Calculated properties

Within GGA-PBEsol, Ga2V12SiGe [Fm-3] is found to have a density of states within about 0.4 eV of the Fermi energy of 1.338 states/eV per atom.
Sc6Ni2Ga3Sn [I4mm] was studied in r²SCAN, where its density of states within about 0.4 eV of the Fermi energy equals 0.622 states/eV per atom.
Within GGA-PBEsol, Sn2CuAu7Ag [Cm] (-2.25% [100] uniaxial strain, lateral dimensions fixed) is found to have a density of states within about 0.4 eV of the Fermi energy of 0.311 states/eV per atom, a strain-induced change in total energy of 4.695 meV/atom and a uniaxial stress (tension positive) of -3.869 GPa.
Within GGA-PBEsol, Pt5PdCo6 [Immm] (+1.6% biaxial strain in the (001) plane) is found to have a density of states within about 0.4 eV of the Fermi energy of 1.175 states/eV per atom, a spin polarisation near the Fermi level of -58.86 %, a maximum local spin moment of 1.900 Bohr magnetons and a half-trace of the in-plane stress tensor (compression negative) of 4.683 GPa.
Within GGA-PBEsol, Ti6PdSn [P3] is found to have a density of states within about 0.4 eV of the Fermi energy of 1.148 states/eV per atom and an energy per atom referenced to the Pm-3 atomic arrangement of -22.36 meV/atom.
tetragonal bilayer Ruddlesden–Popper LNO327 was studied in r²SCAN+rVV10, where its density of states within about 0.4 eV of the Fermi energy equals 0.097 states/eV per atom, its spin polarisation near the Fermi level equals 97.13 % and its maximum local spin moment equals 1.338 Bohr magnetons. When La3Ni2O7 (Cmcm) is measured, the ordered moment is 0.66 μB (powder, for Ni, 4 K, muon spin rotation).
RuTiBaO6 [P-31m] (P = 4.5 GPa) was studied in r²SCAN, where its density of states within about 0.4 eV of the Fermi energy equals 0.694 states/eV per atom.
Within SCAN, PbSi2 [P3m1] is found to have a density of states within about 0.4 eV of the Fermi energy of 0.116 states/eV per atom.
Ti2Si2O7 [C2/m] was studied in LDA, where its density of states within about 0.4 eV of the Fermi energy equals 0.619 states/eV per atom, its spin polarisation near the Fermi level equals 21.03 % and its maximum local spin moment equals 0.314 Bohr magnetons.
Within HSE06, Al2GaN2As [P3m1] is found to have a density of states within about 0.4 eV of the Fermi energy of 0.085 states/eV per atom.
Within SCAN+rVV10, Al10WTi [P312] (ε_biax = +1% in the (0001) plane) is found to have a density of states within about 0.4 eV of the Fermi energy of 0.355 states/eV per atom and a spin polarisation near the Fermi level of -29.67 %.
Pb3GeSn2 [P3m1] was studied in mBEEF, where its density of states within about 0.4 eV of the Fermi energy equals 0.259 states/eV per atom.